Simulation summary

L12 La3In in Pm-3m / PBEsol / stiffness matrix element C44 26.78 GPa / ν (Hill average) 0.293 / longitudinal wave velocity of the polycrystalline aggregate 3.157 km/s / S-wave velocity of the polycrystalline material 1.709 km/s / θD from the mean sound velocity 181.5 K
VNb2Hf2N5 in I4/mmm / PET-OMat-S (machine-learned potential) / stiffness matrix element C44 86.32 GPa / ν (Hill average) 0.298 / longitudinal wave velocity of the polycrystalline aggregate 6.558 km/s / S-wave velocity of the polycrystalline material 3.517 km/s / θD from the mean sound velocity 526.4 K
GeO2 in P42/mnm, on the lattice of TiO2 / MACE-MPA-0+D3(BJ) (machine-learned potential) / stiffness matrix element C44 114.6 GPa / ν (Hill average) 0.173 / longitudinal wave velocity of the polycrystalline aggregate 6.965 km/s / S-wave velocity of the polycrystalline material 4.380 km/s / θD from the mean sound velocity 656.0 K [measured: unstrained GeO2 (P42/mnm): C44 161.5 GPa (single crystal, ultrasonics); unstrained GeO2 (rutile, P42/mnm): longitudinal speed of sound 8.56 km/s (293 K, Hill average of single-crystal elastic constants, ultrasonic pulse), transverse speed of sound 4.85 km/s (polycrystal), Debye temperature 773.3 K (293 K, from elastic constants, Hill average of single-crystal elastic constants, ultrasonic pulse); unstrained GeO2 (tetragonal, P42/mnm): Poisson's ratio 0.26 (isotropic average)]
NbTaC2 in P3m1 / MACE-MPA-0 (machine-learned potential) / stiffness matrix element C44 140.0 GPa / ν (Hill average) 0.305 / longitudinal wave velocity of the polycrystalline aggregate 7.040 km/s / S-wave velocity of the polycrystalline material 3.727 km/s / θD from the mean sound velocity 553.5 K
Zn5S4Te in R3m / Stillinger-Weber (force field) / stiffness matrix element C44 25.20 GPa / ν (Hill average) 0.352 / longitudinal wave velocity of the polycrystalline aggregate 5.863 km/s / S-wave velocity of the polycrystalline material 2.804 km/s / θD from the mean sound velocity 336.1 K
ZnHgS2 in R3m / Stillinger-Weber (force field) / stiffness matrix element C44 23.26 GPa / ν (Hill average) 0.353 / longitudinal wave velocity of the polycrystalline aggregate 4.502 km/s / S-wave velocity of the polycrystalline material 2.145 km/s / θD from the mean sound velocity 255.1 K
Al2LuLaO6 in P-3m1 / SevenNet-0 (machine-learned potential) / stiffness matrix element C44 113.4 GPa
In5P3Sb2 in I-4m2 / SevenNet-0 (machine-learned potential) / stiffness matrix element C44 15.04 GPa / ν (Hill average) 0.348 / Vickers hardness (empirical model) 2.179 GPa / longitudinal wave velocity of the polycrystalline aggregate 3.523 km/s / S-wave velocity of the polycrystalline material 1.700 km/s / θD from the mean sound velocity 182.5 K